PET-MAD-S 1.6 (machine-learned potential) gives cubic stannic oxide in Pa-3, no. 205 (+1% strain along [111], no Poisson relaxation) a lowest optical phonon at the zone centre (negative if imaginary) of 109.0 cm⁻¹.
DFT (PBEsol) gives Mg3VO4 in P2/c, no. 13 (-2.4% (100) biaxial strain) (remark: without LO-TO splitting) a top optical phonon of 604 cm⁻¹.
r2SCAN+SOC predicts that Ca2PdSn in P4/mmm, no. 123 (remark: doubtful) has a density of states within about 0.2 eV of the Fermi level of 0.327 states/eV per atom and a mean Fermi velocity of 7.981 10⁵ m/s.
TM gives ZrTa2Pd3Zn6 in Imm2 a density of states within about 0.4 eV of the Fermi level of 0.321 states/eV per atom.
PET-OMat-S (machine-learned potential) predicts that B19 WIr in Pmma (-0.75% biaxial strain in the (100) plane) has an energy relative to the unstrained cell of 3.064 meV/atom and a mean in-plane stress, positive in tension of -4.560 GPa.
MACE-MPA-0+D3(BJ) (machine-learned potential) predicts that MgTe (magnesium telluride) in R-3m, no. 166 (ε_biax = +1% in the (0001) plane, all other strains zero) has an energy relative to the unstrained cell of 1.801 meV/atom and a mean in-plane stress, positive in tension of 0.864 GPa.
HISS gives Zr2N2Se in P63/mmc, no. 194 (+0.5% (0001) biaxial strain) a volume of 15 Å³ per atom.
r2SCAN meta-GGA gives CuAlHf2O6 in R3, no. 146 (under 8 GPa pressure) (remark: without LO-TO splitting) a top optical phonon of 757 cm⁻¹.
DFT-LDA gives AgHg2InTe4 in I-42m, no. 121 a volume of 33 Å³ per atom.
vdW-DF2 predicts that TiPd2 in I4/mmm, no. 139 (uniaxially strained by +3% along [100]) has a volume of 17 Å³ per atom.
r2SCAN+D3(BJ) gives Zn2SiGeSe6 in R3, no. 146 (uniaxially strained by +1.5% along [0001]) a lattice constant a of 6.359 Å, a lattice constant c of 18.96 Å, a density of 5.291 g/cm³, a mean distance to the nearest neighbour of 2.397 Å, a shortest distance from Si to its first shell of neighbours of 2.470 Å and a longest distance from Si to its first shell of neighbours of 2.477 Å.
PBEsol+D3(BJ) predicts that Ba3W2O9 in R-3m, no. 166 has a volume of 14 Å³ per atom. Measurements on Ba3W2O9 (R-3c) find a volume of 14.77 Å³/atom (diffraction).
mBEEF predicts that Sn2TiTe6 in R-3, no. 148 has a density of states within about 0.2 eV of the Fermi level of 0.700 states/eV per atom.
rVV10 predicts that SbBr3 (antimony(III) bromide) in P-1, no. 2 (under 3 GPa pressure) has a longest distance from Br to its first shell of neighbours of 2.836 Å and a change in volume of -12.27 %.
HSE06 hybrid DFT gives Zr4Cu in I4/mmm, no. 139 (remark: without LO-TO splitting) a top optical phonon of 195 cm⁻¹.
HISS gives Sn3S4Se2 in P3m1 a calculated smallest direct gap of 2.282 eV.
HLE17 gives TaPtTl in F-43m, no. 216 a mean electron mass of 0.56 electron masses.
HSE06 hybrid DFT gives TiP-type zirconium monoarsenide (under 5 GPa pressure) a volume of 19 Å³ per atom. As measured, ZrAs (P63/mmc) at ambient pressure has a volume of 20.16 Å³/atom (diffraction).
HISS gives HfS2 (hafnium disulphide) in I4/m, no. 87 a calculated smallest direct gap of 2.583 eV.
r2SCAN+D3(BJ) gives Na2CuAs in Cmcm, no. 63 a volume of 20 Å³ per atom.
r2SCAN meta-GGA predicts that BaCaCdO3 in Cmcm, no. 63 has a lowest optical phonon at the zone centre (negative if imaginary) of -62.94 cm⁻¹, a mean electronic relative permittivity of 4.018 and a long-wavelength refractive index (mean over directions) of 2.005.
r2SCAN meta-GGA gives Ag3TiF7 in R3m, no. 160 (uniaxially strained by -2% along [11-20]) a lowest optical phonon at the zone centre (negative if imaginary) of 62.76 cm⁻¹, a mean electronic relative permittivity of 3.454 and a long-wavelength refractive index (mean over directions) of 1.859.
r2SCAN meta-GGA predicts that YZn5 in P6/mmm, no. 191 has a resistivity times mean free path, ρλ (along c) of 12.76 10⁻¹⁶ Ω m².
DFT-LDA gives Sn2Ge2SSe3 in Pm, no. 6 a volume of 23 Å³ per atom.
MACE-MPA-0 (machine-learned potential) gives NbPd6Ga in P4/mmm, no. 123 a bulk modulus of 179 GPa.
HSE06 hybrid DFT predicts that GaScIn2N4 in Cm, no. 8 has a lattice constant a of 10.52 Å, a lattice constant b of 3.195 Å, a lattice constant c of 5.526 Å, a density of 7.263 g/cm³, a mean distance to the nearest neighbour of 2.198 Å and a β of the conventional cell of 99.83 °.
LAK gives AgGaGe5 in P4/mmm, no. 123 a density of states within about 0.2 eV of the Fermi level of 0.415 states/eV per atom.
r2SCAN meta-GGA predicts that Sc2P in P4/nmm, no. 129 has a volume of 19 Å³ per atom.
r2SCAN meta-GGA gives BaSr7Si16 in Pm, no. 6 an energy of formation of -0.4 eV per atom.
SOGGA11-X gives Ba2GeO4 (dibarium germanate) in I4/mmm, no. 139 (at the lattice parameters of Ba2SnO4) a calculated smallest direct gap of 5.894 eV.
MVS predicts that MgGeTe2 in P63mc, no. 186 has a mean electron mass of 0.32 electron masses.
mBJ predicts that ScBiO4 in Cmmm has a calculated smallest direct gap of 1.592 eV.